First-principles data

r2SCAN+D3(BJ) run on C5H12Cl2N4OZn [P-1, no. 2] finished: lattice constant b = 7.866 Å, lattice constant c = 8.953 Å, density = 1.811 g/cm³, mean distance to the nearest neighbour = 1.247 Å, shortest distance from Zn to its first shell of neighbours = 1.962 Å, longest distance from Zn to its first shell of neighbours = 2.279 Å; vs measured: a = 7.878, b = 7.895, c = 9.16 Å (single crystal, 100 K, single-crystal X-ray diffraction, on the paper's own axes)
optB88-vdW run on CrRh2Pb [I4/mmm] finished: magnetic moment = 0.00 μB per atom
HSE06+D3 run on CdClI [P21/m, no. 11], uniaxial strain ε = +1.2% along [001] finished: computed band gap = 3.40 eV
r²SCAN run on Hf6NO [R-3, no. 148] finished: formation energy = -1.25 eV per atom
AM05+U run on Cu2NiSnO4 [P2/m, no. 10], ↑↓↑↓ spin order finished: computed band gap = 1.01 eV
evGW@r2SCAN run on ZrMoWO8 [Cm, no. 8], P = 12 GPa finished: computed smallest direct gap = 5.415 eV
r²SCAN run on Cs4CdIn2Cl12 [R-3m, no. 166] finished: computed smallest direct gap = 2.403 eV
DFT-LDA run on CdSn2O2I2 [C2/m, no. 12] finished: formation energy = -1.37 eV per atom
r²SCAN run on TaSiC2 [P-4m2, no. 115] finished: density of states within about 0.2 eV of the Fermi level = 0.506 states/eV per atom, mean Fermi velocity = 4.167 10⁵ m/s
r2SCAN+D3(BJ) run on CaVI4 [P2/m, no. 10] (remark: doubtful) finished: electron effective mass = 1.24 electron masses
HSE run on GaVO4 [Cmcm] finished: density = 4.413 g/cm³, mean distance to the nearest neighbour = 1.741 Å, lattice constant a = 5.568 Å, lattice constant b = 8.238 Å, lattice constant c = 6.060 Å, mean distance from the Ga site to its 6 nearest neighbours = 1.993 Å
LAK run on Cd2Si [Fm-3m, no. 225] finished: volume = 23.4 Å³ per atom
DFT-LDA run on CoNi5 [C2/m, no. 12] finished: density of states within about 0.2 eV of the Fermi level = 1.340 states/eV per atom, spin polarisation near the Fermi level = -74.75 %, largest spin moment on one atom = 1.668 μB
r2SCAN+SOC run on CuIn2SbSe2 [I-4m2, no. 119] finished: volume = 27.9 Å³ per atom
SevenNet-l3i5 (machine-learned potential) run on Al3P2As [Immm] finished: formation energy = -0.31 eV per atom
PET-OMat-S (machine-learned potential) run on TiCo4Al3 [P4/mmm, no. 123], (110) biaxial strain, ε = -2.4% finished: energy relative to the unstrained cell = 14.62 meV/atom, mean in-plane stress, positive in tension = -8.551 GPa
mBEEF run on Mn2Fe3Sn3 [Pmmm, no. 47] finished: density of states within about 0.2 eV of the Fermi level = 0.517 states/eV per atom, spin polarisation near the Fermi level = -28.87 %, largest spin moment on one atom = 3.424 μB
rMS-RPBEl run on Ba5BiAsO2 [Cm, no. 8] (remark: doubtful: it includes the strain energy of another functional's geometry) finished: formation energy = -1.64 eV per atom
r2SCAN+D3(BJ) run on xenon (Xe) [Im-3m, no. 229], P = 4 GPa finished: computed band gap = 6.87 eV; vs measured: Xe (Fm-3m) at ambient pressure: band gap = 9.3 eV (6 K, Wannier fit to the exciton series in reflectivity)
LAK run on Tl2NbBr6 [C2/m] finished: density of states within about 0.2 eV of the Fermi level = 1.100 states/eV per atom
r²SCAN run on B2 MgY finished: bulk modulus = 44 GPa; vs measured: bulk modulus = 42 GPa (Voigt average from measured stiffnesses)
GGA-PBEsol run on ZrWN2 [P-6, no. 174], (0001) biaxial strain, ε = -1% finished: density of states within about 0.4 eV of the Fermi level = 0.168 states/eV per atom, energy relative to the unstrained cell = 4.691 meV/atom, mean in-plane stress, positive in tension = -6.287 GPa
MACE-MPA-0 (machine-learned potential) run on BaNdV2O5 [P4/mmm, no. 123] finished: shear modulus (Hill average) = 47.20 GPa, Young's modulus (Hill average) = 125.3 GPa, elastic constant C11 = 201.6 GPa, elastic constant C12 = 148.8 GPa, elastic constant C13 = 64.59 GPa, elastic constant C33 = 165.9 GPa
SOGGA run on MgSnSe2 [P4/nmm, no. 129] finished: volume = 23.3 Å³ per atom
r²SCAN run on Y2Sc2Ge2N [I4/mmm, no. 139] finished: volume = 20.0 Å³ per atom
optB88-vdW run on RuP [Pnma] finished: density of states within about 0.4 eV of the Fermi level = 0.469 states/eV per atom
HSE06+D3(BJ) run on Li2TeCl6 [P-31c, no. 163] finished: computed band gap = 3.75 eV
GGA-PBEsol run on SrLi2Pd [Cmcm, no. 63] finished: volume = 22.8 Å³ per atom
mBEEF run on Li2SnGeSe4 [I-42m] (remark: doubtful: it relaxed to a cell whose proportions differ from the given one's by over 8%) finished: formation energy = -0.71 eV per atom
PET-OMAD-S (machine-learned potential) run on CsNaInBi [R3m, no. 160] finished: shear modulus (Hill average) = 6.38 GPa, Young's modulus (Hill average) = 16.51 GPa, elastic constant C11 = 25.99 GPa, elastic constant C12 = 14.91 GPa, elastic constant C13 = 5.97 GPa, elastic constant C33 = 19.50 GPa
r²SCAN run on CuAgPO3 [Pc] finished: formation energy = -1.28 eV per atom
DFT-LDA run on CoNi3SiGe [P3m1, no. 156] finished: volume = 10.6 Å³ per atom